{"formula": "CsIO3", "sg": "R3m", "case": "on the r2SCAN structure", "xc": "CAM-B3LYP", "computed E_gap [eV]": 7.26, "experimental value": "band gap = 4.2 eV (powder)"}